First-principles data

1. ZnBe$_{4}$Te$_{5}$ (I$\bar{4}$), temperature: 300: r2SCAN c-axis lattice thermal conductivity at 300 K from the Boltzmann transport equation with r2SCAN 22.06 W m⁻¹ K⁻¹
2. CsScHf$_{7}$O$_{16}$ (P1), temperature: 300: r2SCAN c-axis lattice thermal conductivity at 300 K from the Boltzmann transport equation with r2SCAN 3.77 W m⁻¹ K⁻¹
3. scandia (Pbcn), temperature: 300: r2SCAN c-axis lattice thermal conductivity at 300 K from the Boltzmann transport equation with r2SCAN 8.96 W m⁻¹ K⁻¹ [experiment: Sc2O3 (Ia-3): thermal conductivity 16.5 W/(m K) (295 K)]
4. LaSiP$_{2}$F (Pca2$_{1}$), temperature: 300: r2SCAN c-axis lattice thermal conductivity at 300 K from the Boltzmann transport equation with r2SCAN 4.70 W m⁻¹ K⁻¹
5. CuGaSi$_{2}$As$_{4}$ (I$\bar{4}$), temperature: 300: r2SCAN c-axis lattice thermal conductivity at 300 K from the Boltzmann transport equation with r2SCAN 25.95 W m⁻¹ K⁻¹
6. HgSbO3 (P41212), temperature: 300: r2SCAN c-axis lattice thermal conductivity at 300 K from the Boltzmann transport equation with r2SCAN 1.44 W m⁻¹ K⁻¹
7. gallium antimonate (Cmmm), temperature: 300: r2SCAN c-axis lattice thermal conductivity at 300 K from the Boltzmann transport equation with r2SCAN 44.54 W m⁻¹ K⁻¹
8. Th3P4-type Th$_{3}$Sb$_{4}$, temperature: 300: r2SCAN c-axis lattice thermal conductivity at 300 K from the Boltzmann transport equation with r2SCAN 2.78 W m⁻¹ K⁻¹ [experiment: thermal conductivity 7.48 W/(m K)]